Calculated properties

formula, space group, case, experimental value, functional, remark, result
tetragonal CsCaH2F, No. 123, -, -, optB88-vdW, -, mean electron effective mass 0.47 electron masses
rhombohedral CaSiF6, No. 148, -, -, vdW-DF3-opt1, -, calculated smallest direct gap 7.910 eV
rhombohedral Cd3Hg2S5, No. 160, -3% [0001] uniaxial strain, -, Stillinger-Weber (force field), -, lowest optical phonon at the zone centre (negative if imaginary) 40.82 cm⁻¹
Ag2CuSbTe4, I-42m, -, -, PET-OMAD-S (machine-learned potential), -, bulk modulus 47 GPa
trigonal Cd3Hg2Zn3S8, No. 156, -, -, r²SCAN0, -, calculated smallest direct gap 2.511 eV
monoclinic Ca2Ag3In, No. 8, -, -, HSE12s, -, density of states within about 0.4 eV of the Fermi level 0.445 states/eV per atom
monoclinic Ba2SrGa2AsP3, No. 8, -, -, hybrid DFT (HSE06), -, calculated smallest direct gap 0.661 eV
tetragonal In2PAs, No. 115, -, -, DFT-LDA, -, volume 26.0 Å³ per atom
orthorhombic In2Ga4AlP7, No. 44, -2% [100] uniaxial strain, -, DFT-LDA, -, calculated smallest direct gap 1.088 eV
cubic Bi12SnO20, No. 197, -1.2% [111] uniaxial strain, -, DFT (r2SCAN), without LO-TO splitting, highest zone-center phonon frequency 644 cm⁻¹
tetragonal ZrRh2Cu, No. 123, -, -, hybrid DFT (HSE06), -, calculated band gap 0.00 eV
monoclinic Li2ZnSnSeTe3, No. 8, -, -, vdW-DF2, -, volume 32.1 Å³ per atom
orthorhombic Ag2CdHfSe2Te2, No. 42, -, -, DFT (r2SCAN), doubtful, mean electron effective mass 0.70 electron masses
Na6H4IBr, C2/m, -, -, hybrid DFT (HSE06), -, transverse speed of sound in a polycrystal 1.858 km/s; elastic Debye temperature 227.4 K
α-SnS, No. 62, "biaxial ε∥ = -2.4%, (010) plane", "unstrained SnS (Pnma): band gap 1.06 eV (single crystal, XPS and inverse photoemission)", MS-B86bl, -, calculated band gap 1.01 eV
orthorhombic In2SeBr2Cl2, No. 69, -, -, SCAN+rVV10, -, hole mass (harmonic mean over directions) 0.434 m_e; energy of mixing from In2SeCl4 and In2SeBr4 in the I4/mmm structure -1.791 meV/atom
rhombohedral CsScSe2, No. 166, -, -, DFT-LDA, doubtful: it includes the strain energy of another functional's geometry, formation energy -1.63 eV per atom
wurtzite GaN, P63mc, +4.5% shear strain between [0001] and [1-100], -, DFT (r2SCAN), -, energy relative to the unstrained cell 6.951 meV/atom; shear stress 4.324 GPa
Li3AlGa2O6, C2/m, -, -, CAM-B3LYP, -, calculated smallest direct gap 10.14 eV
LaScCu2O2Te2, P4mm, -, -, DFT (PBEsol), -, volume 18.1 Å³ per atom
trigonal InAl2N3, No. 156, -3% [0001] uniaxial strain, -, PBEsol+D3(BJ), -, volume 11.8 Å³ per atom
monoclinic MnCo4Pd, No. 10, -, -, DFT (PBEsol), -, volume 11.6 Å³ per atom
orthorhombic Hf2Mo, No. 63, in the unit cell of Ta2Mo, -, vdW-DF3-opt2, -, density of states within about 0.2 eV of the Fermi level 1.149 states/eV per atom
orthorhombic Ba2MgO3, No. 71, -, -, DFT (PBEsol), without LO-TO splitting, highest zone-center phonon frequency 415 cm⁻¹
CaReF6, R-3, -1% biaxial strain in the (11-20) plane, -, DFT (PBEsol), -, net magnetic moment 0.38 μB per atom
orthorhombic Sr2Pd3, No. 71, -, -, hybrid DFT (HSE06), -, volume 23.7 Å³ per atom
monoclinic Cu2InScO4, No. 10, -, -, DFT (r2SCAN), -, formation energy -1.94 eV per atom
hexagonal HfZr2, No. 191, "-1.5% biaxial strain in (0001), no Poisson relaxation", -, SevenNet-l3i5 (machine-learned potential), -, lowest optical phonon at the zone centre (negative if imaginary) 20.42 cm⁻¹
triclinic Ag2Al2Se2TeS, No. 1, P = 4 GPa, -, mBEEF, -, volume 23.6 Å³ per atom
hexagonal Ta2Mo3C2N3, No. 187, -, -, DFT (PBEsol), -, elastic constant C33 810.6 GPa; elastic constant C44 202.5 GPa; Poisson's ratio (Hill average) 0.246; longitudinal speed of sound in a polycrystal 7.554 km/s; transverse speed of sound in a polycrystal 4.386 km/s; elastic Debye temperature 664.5 K
trigonal InGa3PBi3, No. 156, -, -, MS-B86bl, doubtful: it includes the strain energy of another functional's geometry, formation energy 0.06 eV per atom
tetragonal Ta2Sn, No. 139, -, -, SOGGA, -, density of states within about 0.2 eV of the Fermi level 0.450 states/eV per atom; mean Fermi velocity 5.057 10⁵ m/s